Simulation summary

We ran PBEsol on Pd8SbTe2 (No. 12) and found that its computed band gap is 0.00 eV.
When the Ti2TaMo2 (0001) surface (No. 166) (d_slab = 13.9 Å) is calculated with r2SCAN, the computed band gap is 0.00 eV.
When the LaCuO3 (010) surface (No. 57) (d_slab = 12.6 Å) is calculated with r2SCAN+D3(BJ), the computed band gap is 0.87 eV.
When CoPd2Al3 (No. 123) is calculated with N12, the computed band gap is 0.00 eV.
We ran HSE06+D3(BJ) on an ultrathin sheet of Ag2TeCl6 (No. 148) (1L nanosheet) and found that its computed band gap is 3.59 eV.
We ran optB86b-vdW+U on NdAlH6 (R-3m) and found that its computed band gap is 0.00 eV.
When the YZrCo2 (110) surface (No. 123) (d_slab = 6.8 Å) is calculated with HSE06, the computed band gap is 0.00 eV.
When a (110)-oriented surface of stetindite (CeSiO4) (d_slab = 9.9 Å) is calculated with HSEsol, the computed band gap is 3.38 eV.
We ran SCAN on the NaGaO2 (110) surface (No. 122) (d_slab = 7.3 Å) and found that its computed band gap is 2.88 eV.
When Mn2TiS4 (Cm) is calculated with HSE06, the computed band gap is 0.00 eV.
When the RuNi2Cu (11-20) surface (No. 187) (d_slab = 5.1 Å) is calculated with HSE06, the computed band gap is 0.00 eV.
We ran PBEsol on Ti4IrCo (No. 123) and found that its computed band gap is 0.00 eV.
When the TiVMoCo (110) surface (No. 216) (d_slab = 10.5 Å) is calculated with HSE06, the computed band gap is 0.00 eV.
We ran r2SCAN on BiGaSe3 (No. 11) and found that its computed band gap is 0.78 eV.
When Hf2TiS5Se (No. 8) is calculated with HSE06+D3, the computed band gap is 1.20 eV.
As measured, bulk SnS2 (2H polytype, hexagonal layered, P-3m1) has a band gap of 2.25 eV (single crystal, 300 K, FTIR optical absorption). When the SnS2 (110) surface (No. 122) (d_slab = 8.1 Å) is calculated with MS0, the computed band gap is 2.08 eV.
We ran HSE06 on YGaI2Cl2 (No. 2) and found that its computed band gap is 2.56 eV.
When the Ca2AuO2Br (11-20) surface (No. 166) (d_slab = 5.7 Å) is calculated with GW (G₀W₀@PBE), the computed band gap is 4.25 eV.
We ran PBEsol on the MoPt3Pd3 (0001) surface (No. 176) (d_slab = 6.7 Å) and found that its computed band gap is 0.00 eV.
We ran HSE12s on a slab cut parallel to the (0001) plane of Sc6Sn2O (thickness t ≈ 10 Å (ordered-cell indices), Y substitution at the outermost Sc sites) and found that its computed band gap is 0.00 eV.
We ran HSE06 on the KCuFCl2 (100) surface (No. 140) (d_slab = 3.5 Å) and found that its computed band gap is 0.00 eV.
We ran HSE06 on the Sr2Ga3 (100) surface (No. 43) (d_slab = 7.8 Å) and found that its computed band gap is 0.00 eV.
We ran PBEsol on IrRhZnAl (No. 216) and found that its computed band gap is 0.00 eV.
We ran HSE06 on a slab cut parallel to the (100) plane of CaCuP2 (thickness t ≈ 10 Å (ordered-cell indices), Sr substitution at the outermost Ca sites) and found that its computed band gap is 0.00 eV.